Computed values

According to DFT (r2SCAN), 2H-SiC (P63mc) (+2.4% uniaxial strain along [1-100]) has a V/N of 11 Å³/atom. Experimentally, unstrained SiC (P63mc) has a volume of 10.34 Å³/atom (diffraction). At the SG4 level, Bi$_{2}$GeO$_{5}$ (Cmc2$_{1}$, #36) shows a V/N of 14 Å³/atom. In experiments on it, the volume is 14.46 Å³/atom (diffraction). According to HSE06+D3(BJ), Fe$_{3}$CoS$_{4}$ (I$\bar{4}$2m, #121) has a V/N of 15 Å³/atom. According to r2SCAN+D3(BJ), Cd$_{2}$Zn$_{3}$Al (R$\bar{3}$m, #166) has a V/N of 17 Å³/atom. At the r2SCAN+SOC level, K2AcSbSe4 (P2/m) shows a V/N of 32 Å³/atom. At the hybrid DFT (HSE06) level, B$_{2}$Al$_{2}$NAsP$_{2}$ (C2, #5) shows a V/N of 14 Å³/atom. At the MACE-MPA-0 (machine-learned potential) level, ZnCdHg$_{2}$SeTe$_{3}$ (Pmm2, #25) shows a V/N of 33 Å³/atom. According to optB88-vdW, lithium hexafluorogermanate (P$\bar{3}$1m, #162) has a V/N of 10 Å³/atom. Experimentally, Li2GeF6 (P321) has a volume of 10.48 Å³/atom (diffraction). At the SCAN+rVV10 level, Ti$_{5}$Ru$_{3}$ (P4/mmm, #123) shows a V/N of 15 Å³/atom. According to DFT (r2SCAN), AlBNP (P3m1, #156) (+1.5% biaxial strain in the (0001) plane) has a V/N of 12 Å³/atom. At the AM05 level, T′-La2CuO4 (I4/mmm) shows a V/N of 14 Å³/atom. In experiments on La2CuO4 (Cmce), the volume is 13.58 Å³/atom (diffraction). At the HSE12 level, TiW2Nb3C3 (R3) shows a V/N of 13 Å³/atom. At the r2SCAN+rVV10 level, La3Y2LuSb3As3 (Cm) shows a V/N of 29 Å³/atom. At the AM05 level, YAu$_{3}$Ge (P4mm, #99) shows a V/N of 20 Å³/atom. According to DFT-PBEsol, SnPbGe$_{4}$S$_{2}$Te$_{4}$ (Cm, #8) has a V/N of 26 Å³/atom. According to SevenNet-0 (machine-learned potential), CuInAl$_{3}$GaS$_{8}$ (R3m, #160) has a V/N of 19 Å³/atom.